We ran r2SCAN+rVV10 on Ti3MoC4 (R-3m) and found that its calculated band gap is 0.00 eV.
We ran HSE06 on Br3Ca2Cl4Cs4I (Amm2, #38) and found that its calculated band gap is 5.46 eV.
When the (100) surface of Ca4GeS5 (I4, #79) (17.7 Å film) is calculated with r²SCAN, the calculated band gap is 2.47 eV.
We ran HSE06 on the (11-20) surface of Al6CoCu2Rh (P3m1, #156) (6.1 Å film) and found that its calculated band gap is 0.00 eV.
When S3SeSnTi (Imm2, #44) is calculated with HSE06 (remark: doubtful), the calculated band gap is 0.35 eV.
We ran HSE06 on the (010) surface of K2PdS2 (Cmc21) (11.5 Å film) and found that its calculated band gap is 1.34 eV.
We ran HSEsol on the (100) surface of Hg5S2Te3 (I-4m2) (8.9 Å film) (remark: doubtful: the cells may differ in a second way, such as a distortion that only some of them made, so their differences needn't come from the stated change) and found that its calculated band gap is 1.03 eV.
When a sheet of Hf2ZrS4Se2 (C2) (2 layers) is calculated with HSE06+D3, the calculated band gap is 1.68 eV.
We ran HSE06+D3 on a free-standing 2D crystal of Al2Mg2S3Te2 (P-3m1, #164) (2 layers) and found that its calculated band gap is 3.06 eV.
We ran PBEsol on the (11-20) surface of In3Mg2Pd4 (P-3m1, #164) (9.1 Å film) and found that its calculated band gap is 0.00 eV.
When a free-standing 2D crystal of CaGe2P2 (R-3m, #166) (2 layers) is calculated with HSE06, the calculated band gap is 0.00 eV.
We ran r²SCAN on the (110) surface of IrCoPtAl (P4mm) (3.9 Å film) and found that its calculated band gap is 0.00 eV.
When Ga3VZn3 (R-3m, #166) is calculated with HSE06, the calculated band gap is 0.00 eV.
When Nb2V3W3 (Cmmm, #65) is calculated with PBEsol+DMFT, the calculated band gap is 0.00 eV.
We ran HSE06 on Tl2MnBrCl5 (I4mm) and found that its calculated band gap is 1.19 eV.
In the lab, GeIrZr (Pnma) shows a band gap of 0 eV (a metal, no gap). We ran r2SCAN+rVV10 on GeIrZr (Pnma, #62) and found that its calculated band gap is 0.00 eV.
We ran r2SCAN+D3(BJ) on In3GaTeSe2S (P2/m) and found that its calculated band gap is 0.73 eV.
We ran HSE06 on MnSe8Ti4 (F-43m, #216) and found that its calculated band gap is 0.00 eV.
We ran HSE06 on the (0001) surface of Bi8Pd3Pt (R-3, #148) (11.7 Å film) and found that its calculated band gap is 0.00 eV.
When a free-standing 2D crystal of Ge8SSe3Te4 is calculated with HSE12, the calculated band gap is 1.03 eV.
We ran HSE06 on the (11-20) surface of N4Ta3V (P-6m2, #187) (4.3 Å film) and found that its calculated band gap is 0.00 eV.
We ran HSE06 on the (001) surface of TiV (P4/nmm, #129) (12.9 Å film) and found that its calculated band gap is 0.00 eV.
We ran HSE12s on the (010) surface of CY3 (Immm, #71) (7.4 Å film) and found that its calculated band gap is 0.00 eV.
We ran r²SCAN on the (10-10) surface of Au3Rh2Y3 (P-62m, #189) (18.5 Å film) and found that its calculated band gap is 0.00 eV.